DFT results

At the DFT (r2SCAN) level, MnRuRhSb in F-43m, no. 216 shows a largest atomic moment of 3.92 μB, a magnetisation of 0.96 T, a size of the spin polarisation at Fermi level of 94 % and a lead of parallel spins over the best other order of 137 meV per magnetic atom.

At the DFT-PBE level, Pr2Co3Si5 in Ibam, no. 72 (remark: 4f moments left out) shows a largest atomic moment of 0.46 μB, a magnetisation of 0.04 T, a size of the spin polarisation at Fermi level of 1 % and a lead of parallel spins over the best other order of 2 meV per magnetic atom.

At the DFT (r2SCAN) level, Mn2VSbO6 in R3, no. 146 shows a largest atomic moment of 4.09 μB, a magnetisation of 0.21 T and a lead of parallel spins over the best other order of -37 meV per magnetic atom.

According to r²SCAN+U+rVV10, K3Fe8F24 in Cmmm (remark: the magnetic order is undecided) has a largest atomic moment of 4.06 μB, a magnetisation of 0.00 T, a size of the spin polarisation at Fermi level of 0.0 % and a lead of parallel spins over the best other order of -49 meV per magnetic atom.

At the DFT (r2SCAN) level, LiFe6PdN2 in Immm, no. 71 shows a largest atomic moment of 3.05 μB, a magnetisation of 1.76 T, a size of the spin polarisation at Fermi level of 39 % and a lead of parallel spins over the best other order of 88.8 meV per magnetic atom.

In experiments on Fe3O3(PO4) (R3m), the ordered moment is 4.3 μB (rhombohedral, non-centrosymmetric, powder, for Fe). According to r²SCAN+U, grattarolaite (Fe3O3(PO4)) in R3m has a largest atomic moment of 3.85 μB, a magnetisation of 0.00 T and a lead of parallel spins over the best other order of -171 meV per magnetic atom.

According to DFT (r2SCAN), Mn4FeH in I4/m, no. 87 has a largest atomic moment of 3.17 μB, a magnetisation of 0.00 T, a size of the spin polarisation at Fermi level of 0.0 % and a lead of parallel spins over the best other order of -174 meV per magnetic atom.

According to DFT (r2SCAN), CuFeF6 in P312 has a largest atomic moment of 3.84 μB, a magnetisation of 0.40 T and a lead of parallel spins over the best other order of 71 meV per magnetic atom.